Compound & Space group & Functional & Bulk elastic modulus [GPa] & expt. \\
\hline
CdSiP2 & I-42d & r2SCAN, Reuss's bound at 300 K & 81 & bulk modulus 97 GPa (chalcopyrite) \\
post-perovskite CaPtO$_{3}$ & - & HSEsol & 184 & - \\
sphene (calcium titanium silicate) & No. 15 & r2SCAN, Reuss's bound at 300 K & 127 & bulk modulus 131.4 GPa (titanite structure, A2/a, isothermal, high-pressure phase, fit to data above 3.6 GPa, K' fixed at 4, high-pressure X-ray diffraction) \\
zinc telluride & - & vdW-DF2 & 35 & bulk modulus 51 GPa (cubic ZnS type, mean cation polyhedral modulus, equals crystal's by symmetry) \\
cerium vanadate & No. 141 & PBE+U & 95 & bulk modulus 125 GPa (zircon, powder, 300 K, high-pressure synchrotron XRD) \\
tetragonal barium molybdate & - & r2SCAN, under hydrostatic pressure & 63 & bulk modulus 56 GPa (scheelite, high-pressure synchrotron powder X-ray diffraction) \\
paraelectric antimony sulfoiodide & - & AM05, Reuss's bound, as under hydrostatic pressure & 4 & - \\
2H-zinc sulfide & - & HSEsol & 81 & bulk modulus 80 GPa (energy-dispersive x-ray diffraction in a diamond anvil cell) \\
GdCOB & No. 8 & LAK & 108 & - \\
AlB2-type ScB2 & P6/mmm & r2SCAN meta-GGA & 196 & bulk modulus 196 GPa (powder, high-pressure X-ray diffraction) \\
MgAgAs-type ErPdSb & - & AM05 & 103 & - \\
Rb2CuCl4 & Cmce & r2SCAN+rVV10 & 21 & - \\
zircon-type terbium phosphate & - & r2SCAN, under hydrostatic pressure & 150 & - \\
KF & Fm-3m & revPBE+D3 & 28 & bulk modulus 30.7 GPa (298 K, compressibility) \\
alpha-tungsten monoboride & No. 141 & DFT (PBEsol) & 362 & bulk modulus 381 GPa (powder, radial X-ray diffraction in a diamond anvil cell to 36 GPa) \\
CsTi$_{3}$Bi$_{5}$ & No. 191 & RPBE & 19 & - \\
barium manganese fluoride & No. 36 & r2SCANh, Reuss's bound, as under hydrostatic pressure & 55 & - \\
L12 Cu$_{3}$Au & - & PBE0 & 137 & bulk modulus 152 GPa \\
strontium & No. 225 & DFT-LDA & 14 & bulk modulus 11.61 GPa \\
rutile germanium dioxide & - & rev-vdW-DF2 & 218 & bulk modulus 258 GPa (rutile, K' assumed 7) \\
α-Li2IrO3 & C2/m & AM05, Reuss's bound, as under hydrostatic pressure & 119 & bulk modulus 106 GPa (single crystal, synchrotron single-crystal XRD to 3.8 GPa) \\
BaV$_{2}$O$_{6}$·H$_{2}$O & No. 19 & r2SCAN, Reuss's bound, as under hydrostatic pressure & 31 & - \\
monoclinic magnesium tungstate & - & BLYP & 125 & bulk modulus 160 GPa (wolframite, powder, high-pressure x-ray diffraction) \\
brucite Mg(OH)2 & P-3m1 & r2SCAN+D3, Reuss's bound, as under hydrostatic pressure & 56 & bulk modulus 39.6 GPa (brucite (CdI2-type, trigonal), 300 K, synchrotron powder X-ray diffraction under pressure) \\
cubic diamond (carbon) & - & vdW-DF3-opt2 & 441 & bulk modulus 443 GPa (diamond, 298 K) \\
rhombohedral bismuth telluride & No. 166 & r2SCAN0, Reuss's bound, as under hydrostatic pressure & 16 & bulk modulus 37.4 GPa (at room temperature) \\
cubic rubidium borohydride & No. 216 & r2SCAN, Reuss's bound at 300 K & 10 & RbBH4 (Fm-3m): bulk modulus 14.5 GPa \\
alpha-NiS & P63/mmc & OFR2 & 149 & bulk modulus 156 GPa (NiAs type, diamond-anvil powder XRD) \\
filled skutterudite LaRu$_{4}$P$_{12}$ & - & revTPSS & 173 & bulk modulus 170 GPa (synchrotron powder XRD in diamond anvil cell to 10 GPa) \\
hexagonal close-packed magnesium & - & BEEF-vdW & 35 & bulk modulus 35.4 GPa (300 K) \\
CuMnO2 & C2/m & vdW-DF2, Reuss's bound, as under hydrostatic pressure & 76 & bulk modulus 116 GPa (monoclinic distorted delafossite, powder, synchrotron XRD in diamond anvil cell) \\
PbAlO(BO$_{3}$) & No. 62 & vdW-DF-cx & 86 & - \\